{"compound": "MoPb2", "space_group": "P6222", "method": "MACE-MPA-0 (machine-learned potential)", "remark": "without LO-TO splitting", "highest-frequency Γ mode without LO–TO splitting [cm⁻¹]": 130}
{"compound": "TaCrC2", "space_group": "P4/mmm", "system": "at 5 GPa", "method": "LAK", "DOS within ~0.2 eV of E_F [states/eV per atom]": 0.199, "⟨v_F⟩ [10⁵ m/s]": 6.457, "spin polarisation in the vicinity of the Fermi level [%]": 19.82, "max. atomic spin moment m_s [Bohr magnetons]": 2.552}
{"compound": "InSe", "space_group": "Pnnm", "system": "on the lattice of InS", "method": "MACE-MPA-0 (machine-learned potential)", "remark": "without LO-TO splitting", "highest-frequency Γ mode without LO–TO splitting [cm⁻¹]": 237, "measured": "unstrained InSe (gamma (layered), R3m): highest zone-centre phonon 227 cm⁻¹ (Raman)"}
{"compound": "TiWCu4", "space_group": "F-43m", "method": "EAM (force field)", "longitudinal wave speed c_L in a polycrystal [km/s]": 4.883, "transverse acoustic velocity v_T in polycrystalline form [km/s]": 2.554, "Θ_D (elastic) [K]": 359.6}
{"compound": "Al2AsSb", "space_group": "P3m1", "system": "+1% (0001) biaxial strain", "method": "GGA-PBEsol", "perpendicular strain ε_⊥ along the (0001) normal [%]": -0.480}
{"compound": "MgHfS3", "space_group": "P4mm", "method": "PET-OMAD-S+D3(BJ) (machine-learned potential)", "ΔH_f [eV/atom]": -1.25}
{"compound": "SrAl2ZrO6", "space_group": "P4/mmm", "method": "WC", "electron effective mass [m_e]": 0.60}
{"compound": "ZnHfO3", "space_group": "R3c", "method": "SevenNet-0 (machine-learned potential)", "atomic volume [Å^3/atom]": 11.8}
{"compound": "vacancy-ordered double perovskite Cs2PbCl6", "system": "under uniaxial strain of +2.25% in the [111] direction", "method": "GGA-PBE", "computed band gap [eV]": 1.42}
{"compound": "InLiSe", "space_group": "C2/m", "method": "GGA-PBE", "computed band gap [eV]": 0.00}
{"compound": "K2PbSnBr6", "space_group": "P4/mmm", "method": "GGA-PBE", "computed band gap [eV]": 1.04}
{"compound": "InGaAlSb3", "space_group": "Imm2", "system": "under uniaxial strain of +0.5% in the [001] direction", "method": "HSE06@PBE", "computed minimum direct band gap [eV]": 0.879}